Computed values

| formula | space group | case | method | remark | result | measured |
|---|---|---|---|---|---|---|
| PtPd3Te4(10-10) slab | P-3m1 | 3.6 Å film | GGA-PBE | - | vacuum work function 4.61 eV | - |
| NbRuSr2O6 | I4/m | neutral vacancy on the O sublattice (VO) (6-fold site), 30-atom cell | GGA-PBEsol | - | mean density of states in a window of roughly ±0.4 eV centred on EF 0.317 states/eV per atom; spin polarisation of the electronic states near the Fermi level -57.10 %; total magnetic moment per cell 2.986 μ_B; max. atomic spin moment ms 0.800 μ_B | - |
| Cu2Sb-type manganese aluminum germanide(0 0 1) slab | P4/nmm | 17.5 Å film | DFT-LDA | - | calculated Eg 0.00 eV | bulk MnAlGe (P4/nmm): band gap 0 eV (metallic, no gap) |
| monoclinic molybdenum ditelluride | - | two-dimensional (2D) nanosheet, 1 layer | PBE+D3(BJ) | - | mean density of states in a window of roughly ±0.2 eV centred on EF 0.260 states/eV per atom | - |
| LuSi2 | P6/mmm | neutral Si vacancy, 36-atom cell | optB88-vdW | - | mean density of states in a window of roughly ±0.4 eV centred on EF 0.455 states/eV per atom | - |
| Ag2Mg3Li3 | Amm2 | Li-site Sn (SnLi) (site 1 of 2), 1 in 12 | GGA-PBEsol | - | unit-cell edge length a 4.798 angstrom; lattice constant b 5.902 angstrom; c-axis lattice parameter 10.27 angstrom; avg. dopant–NN distance (12 neighbors) 2.972 angstrom; volume change per atom 0.821 % | - |
| InGaSe2 | R3m | - | HSE06@PBE | doubtful: the step to a band edge, which was taken from another method's bands, may not hold here | calculated direct gap Eg,dir 0.746 eV | - |
| PdPtGeSi | Pmn21 | - | WC | - | mean density of states in a window of roughly ±0.2 eV centred on EF 0.257 states/eV per atom | - |
| NbSe2 | P63/mmc | neutral H interstitial, 24-atom cell | revTPSS | doubtful | mean density of states in a window of roughly ±0.4 eV centred on EF 0.569 states/eV per atom | - |
| wurtzite magnesium telluride(11-20) slab | - | 13.7 Å film | GGA-PBEsol | - | calculated direct gap Eg,dir 2.587 eV | bulk MgTe (β, wurtzite, P63mc): band gap 3.49 eV (direct) |
| InMg5 | P-62m | neutral vacancy on the Mg sublattice (VMg) (next to 3 In and 9 Mg), 36-atom cell | GGA-PBE | - | mean density of states in a window of roughly ±0.4 eV centred on EF 0.380 states/eV per atom | - |
| AlMoB MAB phase | Cmcm | Al-site Ga (GaAl), 10% Ga | r2SCAN meta-GGA | - | mean density of states in a window of roughly ±0.4 eV centred on EF 0.205 states/eV per atom | - |
| Al2PbGeI2 | P3m1 | sheet, 1 layer | DFT-LDA | doubtful | vacuum work function 4.07 eV | - |
| beta-InSe | P63/mmc | - | mBJ | - | calculated largest spacing between adjacent energy levels near the Fermi level 1.229 eV; calculated energy gap between occupied and unoccupied states 1.229 eV | band gap 1.34 eV (as the energy of the lowest free exciton, at 17 K, by optical absorption, on a single crystal) |
| Y2CSe(11-20) slab | R-3m | 7.4 Å film | GGA-PBE | doubtful: it includes the strain energy of another functional's geometry | γ_surf 1.26 J m-2 | - |
| GeSiO4 | Cmmm | (010) surface, 12.4 Å film | PBE0@PBE | - | calculated Eg 4.82 eV | - |
| ordered KCl0.5Br0.5(11-20) slab | R-3m | 9.0 Å film | r2SCAN meta-GGA | - | calculated direct gap Eg,dir 4.848 eV | - |
| rutile SnO2 | P42/mnm | (110) surface, 13.5 Å film | DFT-LDA | - | electron affinity χ 6.95 eV | SnO2 (P42/mnm): electron affinity 4.45 eV |
| cubic boron arsenide | - | - | PET-OMAD-S (machine-learned potential) | - | polycrystalline longitudinal elastic wave velocity vl 7.276 km s⁻¹; S-wave velocity of the polycrystalline material 4.527 km s⁻¹; Debye characteristic temperature from elastic data 621.8 K | Debye temperature 800 K (zincblende) |
| CuCo(0 0 1) slab | Pmmn | 20.1 Å film | GGA-PBEsol | - | magnetic moment 0.80 Bohr magnetons per atom | - |
| Hf2PtCu | - | (110) film, about 9 Å thick, with Au for the outermost Cu | GGA-PBE | - | average nearest-neighbor distance 2.791 angstrom; vertical distance between the top and bottom atoms 7.323 angstrom; nearest-neighbour separation between a substitutional atom and the host film 2.816 angstrom | - |
| ZrHfLaNaO6 | I-4 | - | MACE-MPA-0+D3(BJ) (machine-learned potential) | - | ω_max(Γ) of the simulation cell 788.0 cm^-1 | - |
| ordered Sn0.25Si0.75 | C2/m | Sn-site Al (AlSn), 1 in 8 | r2SCAN meta-GGA | doubtful: it includes the strain energy of another functional's geometry | substitutional energy -0.55 eV | - |
| MnP-type NiSi | Pnma | - | GGA-PBEsol | - | mean density of states in a window of roughly ±0.4 eV centred on EF 0.264 states/eV per atom | - |
| MgZnF4 | Cmmm | - | PET-MAD-S 1.6+D3(BJ) (machine-learned potential) | - | heat of formation -3.25 eV per atom | - |
| rokühnite (H4FeO2Cl2) | - | - | HSE03 | - | calculated energy gap between occupied and unoccupied states 3.623 eV; max. atomic spin moment ms 3.689 μ_B | - |
| RuTi2CN2 | Imm2 | - | PBE+D3(BJ)-ATM | - | mean density of states in a window of roughly ±0.4 eV centred on EF 0.247 states/eV per atom | - |
| 4H-silicon carbide(10-10) slab | P63mc | 8.1 Å film, hydrogen-capped | GGA-PBE | - | ionization potential 5.02 eV | - |
| Ta4NbN5 | P-6m2 | neutral Nb-on-Ta antisite (site 2 of 2), 40-atom cell, from the pure elements | r2SCAN meta-GGA | - | E_form -0.08 eV | - |
| ZnPd3 | P63/mmc | neutral vacancy on the Zn sublattice (VZn), 24-atom cell | GGA-PBE | doubtful | mean density of states in a window of roughly ±0.4 eV centred on EF 0.918 states/eV per atom | - |
| Al8NiCo3Fe4 | Pm-3m | - | PET-OMat-S (machine-learned potential) | - | B0 172 GPa | - |
| Pt3NiSi4 | P21/m | - | GGA-PBEsol | - | mean density of states in a window of roughly ±0.4 eV centred on EF 0.264 states/eV per atom | - |